Calculated properties

HSE06 run on Ag2Cu2Zn [R-3m], on the lattice of Pt2Cu2Zn finished: calculated Eg = 0.00 eV
PBEsol+DMFT run on Ru2Ni [C2/m, no. 12] finished: calculated Eg = 0.00 eV
GW (G0W0 from r²SCAN) run on MnN2S2 [P-3m1, no. 164] finished: calculated Eg = 1.44 eV
HSE06 run on SrCaTe4 [P4/nbm], -0.8% uniaxial strain along [110] finished: calculated Eg = 0.72 eV
HSE06 run on Hf2VMoN2 [Amm2] finished: calculated Eg = 0.00 eV
HSE06 run on Na5CuO2Te [P4/mmm, no. 123], sheared by +1.2% between the [100] and [001] axes finished: calculated Eg = 2.71 eV
TM run on CoGaAl [P4_2/mmc, no. 131] finished: calculated Eg = 0.00 eV
HSE06 run on AuGe4 [Ccce, no. 68], biaxially strained by +1.2% in the (010) plane finished: calculated Eg = 0.00 eV
TPSS run on CrRu3 [Imm2, no. 44] finished: calculated Eg = 0.00 eV
HSE06+D3(BJ) run on W2N3 [P63/mmc], at 6 GPa finished: calculated Eg = 0.00 eV
HSE06 run on ordered Sc0.5Ga0.25Al0.25N [I-4, no. 82] finished: calculated Eg = 3.98 eV
WC run on Pb2FeTaO6 [P4/mmm, no. 123] (remark: not the ground state) finished: calculated Eg = 0.00 eV
TASK run on CaAgAuSiTe3Se [P1, no. 1] finished: calculated Eg = 1.99 eV
PBEsol run on BaNiSn2 [Cmcm, no. 63] finished: calculated Eg = 0.00 eV
GFN1-xTB (tight binding) run on ordered W0.25Mo0.75S1.5Se0.5 [Imm2, no. 44], P = 2 GPa (remark: doubtful: it relaxed to a cell whose proportions differ from the given one's by over 8%) finished: calculated Eg = 0.86 eV
rSCAN run on A15 Nb3Si [Pm-3n, no. 223], biaxially strained by -2.4% in the (111) plane finished: calculated Eg = 0.00 eV [measured: unstrained Nb3Si (Pm-3n): band gap 0 eV (a metal, no gap)]
LDA run on KMg4PAs2 [P4/mmm, no. 123] finished: calculated Eg = 1.14 eV
HSE06 run on Ti3C2Si MAX phase, biaxially strained by +1% in the (10-10) plane finished: calculated Eg = 0.00 eV [measured: unstrained Ti3C2Si (P63/mmc): band gap 0 eV (a metal, no gap)]
HSE06 run on ordered In0.5Ga0.5BAs2 [P1, no. 1], under biaxial strain of +1.5% in the (001) plane, other dimensions fixed finished: calculated Eg = 0.79 eV
PBEsol run on GdVO4 [I41/amd] finished: calculated Eg = 2.88 eV
LDA run on NbW2Mo4 [I4mm, no. 107] finished: calculated Eg = 0.00 eV
GW (G0W0 from PBE) run on Mo2S2SeTe [P3m1], -2% biaxial strain in the (0001) plane finished: calculated Eg = 1.10 eV
HSE06 run on Co5Ge [P-3m1, no. 164], P = 10 GPa finished: calculated Eg = 0.00 eV
r²SCAN0 run on ordered Ba1.5Ca0.5Ag2SeTeF2 [I4mm, no. 107] finished: calculated Eg = 2.88 eV